Simulation summary

We ran DFT (PBEsol) on Ru2Ge3 (I4/mmm) and found that its calculated density is 9.758 g/cm^3, its mean distance to the closest neighbouring atom is 2.587 Å, its unit cell dimension a is 3.185 Å, its c-axis lattice parameter is 14.09 Å and its average nearest-neighbor distance at the 14-coordinate Ge site is 2.830 Å. Measurements on Ru2Ge3 (orthorhombic, Pbcn) find a density of 9.23 g/cm³.

When Nb2CGa MAX phase (P63/mmc) is calculated with DFT (PBEsol), the calculated density is 7.832 g/cm^3, the mean distance to the closest neighbouring atom is 2.329 Å, the unit cell dimension a is 3.119 Å, the c-axis lattice parameter is 13.46 Å and the average nearest-neighbor distance at the 6-coordinate Ga site is 2.810 Å. In the lab, it shows a density of 7.73 g/cm³ and a = 3.13, c = 13.56 Å (powder).

When CdTi3C (Pm-3m, #221) is calculated with DFT (PBEsol), the calculated density is 6.049 g/cm^3, the mean distance to the closest neighbouring atom is 2.269 Å, the unit cell dimension a is 4.190 Å and the average nearest-neighbor distance at the 12-coordinate Cd site is 2.963 Å. In the lab, it shows a = 4.229 Å (cubic antiperovskite).

When Mg2Si (Fm-3m, #225) (-1.5% uniaxial strain along [001]) is calculated with DFT (PBEsol), the calculated density is 2.037 g/cm^3, the mean distance to the closest neighbouring atom is 2.728 Å, the minimum first-shell distance around Mg is 2.728 Å, the largest Mg–ligand distance in the first coordination shell is 2.728 Å and the mean lateral strain ε_lat is 0.277 %. Experimentally, unstrained Mg2Si (cubic, Fm-3m) has a density of 1.99 g/cm³ (298 K).

We ran r2SCAN meta-GGA on LaAl2Ga2 (P-3m1) and found that its calculated density is 4.825 g/cm^3, its mean distance to the closest neighbouring atom is 2.689 Å, its unit cell dimension a is 4.279 Å, its c-axis lattice parameter is 7.213 Å and its average nearest-neighbor distance at the 4-coordinate Ga site is 2.592 Å.

When HfWNbC3 (P3m1) is calculated with DFT (PBEsol), the calculated density is 12.28 g/cm^3, the mean distance to the closest neighbouring atom is 2.212 Å, the unit cell dimension a is 3.154 Å, the c-axis lattice parameter is 7.710 Å and the average nearest-neighbor distance at the 6-coordinate Nb site is 2.232 Å.

We ran r2SCAN meta-GGA on VCu3Se4 (I-43m, #217) (remark: doubtful) and found that its calculated density is 6.425 g/cm^3.

When chalcopyrite InAgSe2 is calculated with DFT (PBEsol), the calculated density is 5.785 g/cm^3, the mean distance to the closest neighbouring atom is 2.608 Å, the unit cell dimension a is 6.065 Å, the c-axis lattice parameter is 11.88 Å and the average nearest-neighbor distance at the 4-coordinate Se site is 2.608 Å. As measured, InAgSe2 (I-42d) has a density of 5.81 g/cm³ (chalcopyrite, X-ray) and a = 6.102, c = 11.69 Å (chalcopyrite, 298 K).